wurtzite ZnO [P6_3mc] ((0001) plane strained biaxially by -0.75%) was studied in rigid-ion Morse (force field), where its strain energy per atom equals 0.794 meV/atom and its average of the two in-plane principal stresses (tension taken as positive) equals -1.478 GPa.
La2FeGaO6 [R-3] was studied in PBEsol (remark: doubtful: it includes the strain energy of another functional's geometry), where its ΔHf equals -2.57 eV/atom.
Within PET-OMat-S (machine-learned potential), In [Pm-3m] is found to have an average volume per atom of 30.3 Å^3/atom. As measured, In (I4/mmm) has a volume of 26.14 Å³/atom (diffraction).
inverse perovskite Sc3AlC was studied in PET-OMat-S (machine-learned potential), where its longitudinal wave velocity of the polycrystalline aggregate equals 8.077 km s⁻¹, its aggregate shear-wave velocity VS equals 5.060 km s⁻¹ and its θD from the mean sound velocity equals 628.8 K.
MgS [P6_3mc] (+2% biaxial strain in (0001), no Poisson relaxation) was studied in PBEsol, where its lowest ω_opt(Γ) (< 0 if imaginary) equals 35.95 cm-1, its average high-frequency dielectric constant equals 4.140, its long-wavelength refractive index n∞ averaged over polarisation directions equals 2.035 and its ne − no equals 0.003. Measurements on unstrained MgS (Fm-3m) find a refractive index of 2.268 (at 589 nm, 298 K). Measurements on unstrained MgS (rock salt, Fm-3m) find an electronic permittivity of 5.1.
Within PBEsol, WTiN2 [P3m1] is found to have an average volume per atom of 9.8 Å^3/atom.
Within PBE, VNiGe2Si2 [F222] is found to have a density of states N(E) averaged over approximately EF ± 0.2 eV of 0.824 states/eV per atom.
Within PBE, CdZnTe2 [P-4m2] (-1.5% [100] uniaxial strain, lateral dimensions fixed) is found to have a calculated energy band gap of 0.92 eV.